RhPt4Au4 in I4/mmm | BEEF-vdW | electronic DOS in a window of about ±0.4 eV centered on the Fermi energy: 1.222 states/eV per atom | mixing energy relative to Pt5Au4 and Rh5Au4 in the I4/mmm structure: 3.487 meV atom⁻¹
CdO in R3m, +2% axial strain in the [0001] direction | B3LYP+SOC | atomic volume: 17.0 A^3/atom [experiment: unstrained CdO (Fm-3m): volume = 12.94 Å³/atom (diffraction)]